{"compound": "ZrTa4C5", "space_group": "R-3m", "method": "PBE", "lattice constant a [Å]": 3.195, "lattice constant c [Å]": 39.18, "density [g/cm³]": 12.59, "mean distance to the nearest neighbour [Å]": 2.249, "shortest distance from Ta to its first shell of neighbours [Å]": 2.239, "longest distance from Ta to its first shell of neighbours [Å]": 2.254}
{"compound": "hafnium germanide (HfGe2)", "space_group": "Cmcm, No. 63", "system": "+1% biaxial strain in the (001) plane", "method": "r2SCAN", "lattice constant a [Å]": 3.823, "lattice constant b [Å]": 15.14, "lattice constant c [Å]": 3.722, "density [g/cm³]": 9.980, "mean distance to the nearest neighbour [Å]": 2.672, "shortest distance from Ge to its first shell of neighbours [Å]": 2.585, "measured": "HfGe2 (Cmcm): a = 3.793 Å (polycrystal, powder X-ray diffraction, on the paper's own axes)"}
{"compound": "beryllium gold oxide (BeAu4O6)", "space_group": "R-3m, No. 166", "method": "PBE", "lattice constant a [Å]": 6.824, "lattice constant c [Å]": 12.50, "density [g/cm³]": 8.825, "mean distance to the nearest neighbour [Å]": 1.989}
{"compound": "HfZr2SiO8", "space_group": "I-4, No. 82", "method": "PBE", "lattice constant a [Å]": 4.983, "lattice constant c [Å]": 10.52, "density [g/cm³]": 6.574, "mean distance to the nearest neighbour [Å]": 1.894, "shortest distance from Si to its first shell of neighbours [Å]": 1.678, "longest distance from Si to its first shell of neighbours [Å]": 1.678}
{"compound": "anti-rutile Ti2N", "system": "-1% biaxial strain in the (001) plane", "method": "PBE", "lattice constant a [Å]": 4.905, "lattice constant c [Å]": 3.050, "density [g/cm³]": 4.966, "mean distance to the nearest neighbour [Å]": 2.057, "shortest distance from Ti to its first shell of neighbours [Å]": 2.057, "longest distance from Ti to its first shell of neighbours [Å]": 2.078, "measured": "unstrained Ti2N (P42/mnm): density = 4.913 g/cm³ (X-ray density); unstrained Ti2N (anti-rutile type, P42/mnm): a = 4.943, c = 3.036 Å (298 K)"}
{"compound": "Te2Se7", "space_group": "P1, No. 1", "system": "at 1 GPa", "method": "PBEsol", "lattice constant a [Å]": 6.637, "lattice constant b [Å]": 6.667, "lattice constant c [Å]": 6.708, "density [g/cm³]": 6.013, "mean distance to the nearest neighbour [Å]": 2.521, "shortest distance from Se to its first shell of neighbours [Å]": 2.478}
{"compound": "hafnium molybdenum oxide (HfMoO5)", "space_group": "Pm, No. 6", "system": "+0.75% biaxial strain in the (001) plane", "method": "PBEsol", "lattice constant a [Å]": 3.940, "lattice constant b [Å]": 3.791, "lattice constant c [Å]": 6.441, "density [g/cm³]": 6.191, "mean distance to the nearest neighbour [Å]": 1.880, "shortest distance from O to its first shell of neighbours [Å]": 1.767}
{"compound": "hafnium zirconium titanium oxide (Hf2ZrTiO8)", "space_group": "P-4m2, No. 115", "system": "at 6 GPa", "method": "PBE", "lattice constant a [Å]": 3.528, "lattice constant c [Å]": 10.30, "density [g/cm³]": 8.088, "mean distance to the nearest neighbour [Å]": 2.025, "shortest distance from Zr to its first shell of neighbours [Å]": 2.049, "longest distance from Zr to its first shell of neighbours [Å]": 2.049}
{"compound": "body-centered cubic Au", "method": "PBEsol", "lattice constant a [Å]": 3.240, "density [g/cm³]": 19.23, "mean distance to the nearest neighbour [Å]": 2.806, "measured": "Au (fc cubic, Fm-3m): density = 19.3 g/cm³ (293 K)"}
{"compound": "WMo3S3Te5", "space_group": "Pm", "method": "rev-vdW-DF2", "lattice constant a [Å]": 5.830, "lattice constant b [Å]": 3.393, "lattice constant c [Å]": 13.95, "density [g/cm³]": 7.262, "mean distance to the nearest neighbour [Å]": 2.542, "β of the conventional cell [°]": 92.20}
{"compound": "hafnium zirconium oxide (Hf3ZrO8)", "space_group": "I-42m, No. 121", "system": "+2% biaxial strain in the (001) plane", "method": "PBE", "lattice constant a [Å]": 5.189, "lattice constant c [Å]": 10.41, "density [g/cm³]": 8.943, "mean distance to the nearest neighbour [Å]": 2.083, "shortest distance from O to its first shell of neighbours [Å]": 2.078, "longest distance from O to its first shell of neighbours [Å]": 2.101}
{"compound": "silver antimonide (Ag3Sb)", "space_group": "Pmmn, No. 59", "method": "PBE", "lattice constant a [Å]": 4.900, "lattice constant b [Å]": 6.033, "lattice constant c [Å]": 5.387, "density [g/cm³]": 9.288, "mean distance to the nearest neighbour [Å]": 2.981, "shortest distance from Sb to its first shell of neighbours [Å]": 3.017, "measured": "a = 4.85, b = 5.99, c = 5.24 Å (diffraction, on the paper's own axes); Ag3Sb (dyscrasite): density = 9.75 g/cm³ (calculated from measured cell, X-ray cell)"}
{"compound": "InGa7Se4S4", "space_group": "Cm, No. 8", "system": "+2% uniaxial strain along [010]", "method": "PBE+D3(BJ)", "lattice constant a [Å]": 32.22, "lattice constant b [Å]": 3.781, "lattice constant c [Å]": 6.397, "density [g/cm³]": 4.551, "mean distance to the nearest neighbour [Å]": 2.411, "shortest distance from Se to its first shell of neighbours [Å]": 2.443}
{"compound": "SrBaDySbO6", "space_group": "F-43m, No. 216", "method": "PBE", "lattice constant a [Å]": 8.465, "density [g/cm³]": 6.627, "mean distance to the nearest neighbour [Å]": 2.227}
{"compound": "Ta5MoC3N3", "space_group": "P3m1, No. 156", "system": "+2% uniaxial strain along [11-20]", "method": "PBEsol", "lattice constant a [Å]": 2.985, "lattice constant c [Å]": 16.33, "density [g/cm³]": 14.04, "mean distance to the nearest neighbour [Å]": 2.177, "shortest distance from Ta to its first shell of neighbours [Å]": 2.169, "longest distance from Ta to its first shell of neighbours [Å]": 2.252}
{"compound": "GeSiO4", "space_group": "P1, No. 1", "system": "P1 order with 50% unlike pairs", "method": "PBE", "lattice constant a [Å]": 5.083, "lattice constant b [Å]": 5.139, "lattice constant c [Å]": 17.00}
{"compound": "lithium iron cobalt oxide (Li3FeCo2O6)", "space_group": "C2/m, No. 12", "method": "PBE+U", "lattice constant a [Å]": 12.68, "lattice constant b [Å]": 2.880, "lattice constant c [Å]": 5.823, "β of the conventional cell [°]": 104.5}
{"compound": "GeSi9", "space_group": "I-4m2, No. 119", "method": "PBEsol", "lattice constant a [Å]": 3.862, "lattice constant c [Å]": 27.22, "density [g/cm³]": 2.662, "mean distance to the nearest neighbour [Å]": 2.359, "shortest distance from Ge to its first shell of neighbours [Å]": 2.386, "longest distance from Ge to its first shell of neighbours [Å]": 2.386}
{"compound": "AgAl intermetallic", "space_group": "P-6m2, No. 187", "method": "PBEsol", "lattice constant a [Å]": 2.918, "lattice constant c [Å]": 4.388, "density [g/cm³]": 6.921, "mean distance to the nearest neighbour [Å]": 2.766, "shortest distance from Al to its first shell of neighbours [Å]": 2.766, "longest distance from Al to its first shell of neighbours [Å]": 2.918}
{"compound": "lanthanum rhodium cobalt oxide (LaRh4Co3O12)", "space_group": "Im-3, No. 204", "method": "PBE+U", "lattice constant a [Å]": 7.521}
{"compound": "BaMg2Bi2 intermetallic", "space_group": "P-3m1, No. 164", "method": "PBE", "lattice constant a [Å]": 4.919, "lattice constant c [Å]": 8.328, "density [g/cm³]": 5.746, "mean distance to the nearest neighbour [Å]": 3.104, "shortest distance from Ba to its first shell of neighbours [Å]": 3.594, "longest distance from Ba to its first shell of neighbours [Å]": 3.594, "measured": "a = 4.86, c = 8.22 Å (diffraction), density = 5.95 g/cm³ (Al2CaSi2 type, X-ray density)"}
{"compound": "yttrium gallium scandium phosphide (Y2GaScP4)", "space_group": "P3m1, No. 156", "system": "at 3 GPa", "method": "PBE", "lattice constant a [Å]": 4.518, "lattice constant c [Å]": 11.16, "density [g/cm³]": 3.504, "mean distance to the nearest neighbour [Å]": 2.566, "mean distance from the P site to its first shell of neighbours [Å]": 2.638}
{"compound": "LiMn2AsO6", "space_group": "Cmm2, No. 35", "method": "PBE+U", "lattice constant a [Å]": 7.474, "lattice constant b [Å]": 7.551, "lattice constant c [Å]": 3.922}
{"compound": "CaMgSi", "space_group": "Pnma", "method": "PBE", "lattice constant a [Å]": 7.464, "lattice constant b [Å]": 4.442, "lattice constant c [Å]": 8.295, "density [g/cm³]": 2.233, "mean distance to the nearest neighbour [Å]": 2.860, "shortest distance from Si to its first shell of neighbours [Å]": 2.745, "measured": "a = 7.476, b = 4.426, c = 8.301 Å (powder XRD, on the paper's own axes)"}
{"compound": "magnesium tin arsenide (Mg2Sn2As3)", "space_group": "R3m, No. 160", "system": "-1% biaxial strain in the (10-10) plane", "method": "PBE", "lattice constant a [Å]": 4.068, "lattice constant c [Å]": 35.01, "density [g/cm³]": 5.116, "mean distance to the nearest neighbour [Å]": 2.738, "shortest distance from Mg to its first shell of neighbours [Å]": 2.641, "longest distance from Mg to its first shell of neighbours [Å]": 2.943}
{"compound": "scandium vanadium bromide (ScVBr6)", "space_group": "P-31m, No. 162", "system": "-2% uniaxial strain along [1-100]", "method": "rVV10", "lattice constant a [Å]": 6.439, "lattice constant c [Å]": 6.399, "density [g/cm³]": 4.104, "mean distance to the nearest neighbour [Å]": 2.584, "shortest distance from V to its first shell of neighbours [Å]": 2.571, "longest distance from V to its first shell of neighbours [Å]": 2.576}
{"compound": "Ba2TiSnO6", "space_group": "P4/mmm", "system": "-3% biaxial strain in the (110) plane", "method": "LDA", "lattice constant a [Å]": 4.014, "lattice constant c [Å]": 7.791, "density [g/cm³]": 7.114, "mean distance to the nearest neighbour [Å]": 2.119, "shortest distance from Ti to its first shell of neighbours [Å]": 1.879, "longest distance from Ti to its first shell of neighbours [Å]": 2.007}
{"compound": "Zr2Sb2TeSe", "space_group": "P2_1/m, No. 11", "system": "at 3 GPa", "method": "r2SCAN", "lattice constant a [Å]": 8.525, "lattice constant b [Å]": 3.984, "lattice constant c [Å]": 8.252, "density [g/cm³]": 7.496, "mean distance to the nearest neighbour [Å]": 2.916, "mean distance from the Zr site to its 9 nearest neighbours [Å]": 3.031}
{"compound": "GeSi4C5", "space_group": "R3m", "system": "at 6 GPa", "method": "rev-vdW-DF2", "lattice constant a [Å]": 2.682, "lattice constant c [Å]": 50.11, "density [g/cm³]": 3.910, "mean distance to the nearest neighbour [Å]": 1.872, "shortest distance from Ge to its first shell of neighbours [Å]": 2.556, "longest distance from Ge to its first shell of neighbours [Å]": 2.682}
{"compound": "CsPbIBr2", "space_group": "P4/mmm", "method": "r2SCAN", "lattice constant a [Å]": 5.942, "lattice constant c [Å]": 6.350, "density [g/cm³]": 4.642, "mean distance to the nearest neighbour [Å]": 3.258}
{"compound": "CoCuSi4", "space_group": "R-3m", "system": "at 8 GPa", "method": "PBEsol", "lattice constant a [Å]": 3.795, "lattice constant c [Å]": 18.48, "density [g/cm³]": 5.074, "mean distance to the nearest neighbour [Å]": 2.277, "shortest distance from Co to its first shell of neighbours [Å]": 2.242, "longest distance from Co to its first shell of neighbours [Å]": 2.296}
{"compound": "NaLiAs2F12", "space_group": "R-3m, No. 166", "system": "at 6 GPa", "method": "PBE", "lattice constant a [Å]": 5.262, "lattice constant c [Å]": 26.98, "density [g/cm³]": 3.141, "mean distance to the nearest neighbour [Å]": 1.786, "shortest distance from F to its first shell of neighbours [Å]": 1.750, "longest distance from F to its first shell of neighbours [Å]": 1.753}